Simulation summary

crystal & symmetry & measured & theory & remark & computed bandgap energy [eV] \\
\hline
TaBi3O7 & P-1 & - & an optimally tuned hybrid with spin-orbit coupling & - & 3.60 \\
Pd2Mg4La & P42/mnm & - & r2SCAN meta-GGA & - & 0.00 \\
Mo3MnSb4O4F36 & P1 & - & r²SCAN+rVV10 & - & 1.37 \\
scandium disilicate (Sc2Si2O7) & P21/c & - & HSE06 hybrid DFT & - & 6.67 \\
Sr8Mn15CdSb16 & Cm & - & HSE06 hybrid DFT & - & 0.83 \\
Ga2Al4O9 & C2/m & - & HSE06 hybrid DFT & - & 5.55 \\
Sm3SbO7 & Cmcm & - & HSE06 hybrid DFT & 4f levels left out & 4.56 \\
zircon-type ScVO4 & I41/amd & optical gap 3.49 eV (77 K, lowest band of the luminescence excitation spectrum) & DD-r²SCANH & - & 4.89 \\